Task: estimate the revTPSS result for monoclinic Lu2YLaO6 in Pm, No. 6 (remark: doubtful).
Answer: hole mass (harmonic mean over directions) 0.982 m_e

Task: estimate the DFT-PBEsol result for cubic PbCa3Se in Pm-3m, No. 221 (at 1 GPa) (remark: doubtful: differences from other cells or methods may come from unequal k-meshes, smearings or other settings).
Answer: shear modulus (Hill average) 24.15 GPa, Young's modulus (Hill average) 60.18 GPa, elastic constant C11 103.8 GPa, elastic constant C12 7.36 GPa, elastic constant C44 14.60 GPa and Poisson's ratio (Hill average) 0.246

Task: estimate the DFT-PBE result for β-HGaO2.
Answer: elastic Debye temperature 659.8 K

Task: estimate the r2SCAN+D3(BJ) result for orthorhombic Al3As2Sb in Imm2, No. 44 (+1% biaxial strain in the (001) plane).
Answer: theoretical band gap 1.3 eV

Task: estimate the DFT-PBE result for cubic ZrPbO3 in Pm-3m, No. 221 (at 5 GPa).
Answer: Poisson's ratio (Hill average) 0.293, longitudinal speed of sound in a polycrystal 6.028 km/s, transverse speed of sound in a polycrystal 3.260 km/s and elastic Debye temperature 445.5 K

Q: What does DFT-PBE give for orthorhombic CrReO4 in Immm, No. 71 (+1.5% uniaxial strain along [001])?
A: The density of states within about 0.4 eV of the Fermi level is 0.348 states/eV per atom, the largest spin moment on one atom is 2.472 μB, the energy relative to the unstrained cell is 2.306 meV/atom and the uniaxial stress, positive in tension is 5.176 GPa.
As measured, unstrained CrReO4 (C2/m) has an ordered moment of 1.91 μB (for Cr, 2 K, neutron powder diffraction).

Task: estimate the PBE0@PBE result for GeZr2O6 in Immm.
Answer: theoretical smallest direct gap 3.149 eV

Q: What does DFT-r2SCAN give for tetragonal ZnCoRb2F6 in P4/mmm, No. 123?
A: The net magnetic moment is 0.3 μB/atom.